DFT-r2SCAN predicts that stannite CCdTS (space group No. 121) (uniaxial [100] strain of +1%) has an average volume per atom of 21.2 Å^3/atom. LAK predicts that rock-salt titanium monoxide has an average volume per atom of 10.1 Å^3/atom. In experiments on it, the volume is 9.89 Å³/atom (diffraction). DFT-r2SCAN gives RuPt₂AgAl₄ (space group No. 47) an average volume per atom of 14.4 Å^3/atom. SevenNet-0 (machine-learned potential) predicts that MgRh₄Ga₃ (space group No. 166) (at p = 8 GPa) has an average volume per atom of 13.7 Å^3/atom. PET-OMAD-S (machine-learned potential) gives Pd2Si (space group P-62m) (+2% biaxial strain in the (10-10) plane) an average volume per atom of 14.1 Å^3/atom. As measured, unstrained Pd2Si (P-62m) has a volume of 13.94 Å³/atom (diffraction). vdW-DF predicts that HfAuAg (space group No. 107) has an average volume per atom of 19.6 Å^3/atom. PET-OMAD-S (machine-learned potential) predicts that Ir₇Pt (space group No. 42) (uniaxial [001] strain of -3%) has an average volume per atom of 14.0 Å^3/atom. DFT-r2SCAN gives Nb₂Rh₃ (space group No. 71) an average volume per atom of 15.4 Å^3/atom. TM gives Sr2ZrPt3Sb4 (space group P-4m2) (+1.2% biaxial strain in the (001) plane) an average volume per atom of 24.0 Å^3/atom. DFT-PBEsol predicts that B₃AlSb₃As (space group No. 25) has an average volume per atom of 19.2 Å^3/atom. DFT-r2SCAN gives Nb₄Li₃ (space group No. 191) an average volume per atom of 16.5 Å^3/atom. SevenNet-0 (machine-learned potential) predicts that Hf₂ZrGeO₈ (space group No. 121) has an average volume per atom of 11.1 Å^3/atom. DFT-PBEsol predicts that Zn4P6N12O (space group I-43m) has an average volume per atom of 11.2 Å^3/atom. PET-MAD-S 1.6 (machine-learned potential) gives K₃NaCl₈F₄ (space group No. 139) an average volume per atom of 23.2 Å^3/atom. rev-vdW-DF2 gives SnCl₂ (tin(II) chloride) (space group No. 225) an average volume per atom of 27.3 Å^3/atom. Measurements on SnCl2 (Pnma) find a volume of 26.49 Å³/atom (diffraction). DFT-PBEsol predicts that V₅Ta₃ (space group No. 123) has an average volume per atom of 14.8 Å^3/atom. SevenNet-l3i5 (machine-learned potential) predicts that Ag₂Al (space group No. 65) has an average volume per atom of 17.2 Å^3/atom. DFT-r2SCAN predicts that BaAuZn₂Pb (space group No. 107) has an average volume per atom of 25.0 Å^3/atom. DFT-r2SCAN gives Ti₃NbSi₂ (space group No. 42) an average volume per atom of 15.6 Å^3/atom. DFT-PBEsol predicts that InGa₅P₃Sb₃ (space group No. 156) has an average volume per atom of 25.1 Å^3/atom. GFN1-xTB (tight binding) gives InP (indium(III) phosphide) (space group No. 194) an average volume per atom of 20.6 Å^3/atom. In the lab, InP (F-43m) shows a volume of 25.03 Å³/atom (diffraction). TM predicts that Ca2Ir4ZnSi3 (space group P-4m2) has an average volume per atom of 16.7 Å^3/atom. DFT-PBEsol gives In₂S₂Te (space group No. 71) an average volume per atom of 26.8 Å^3/atom. DFT-PBEsol predicts that RuCo₂Ir₂ZnGa₂ (space group No. 99) has an average volume per atom of 12.9 Å^3/atom.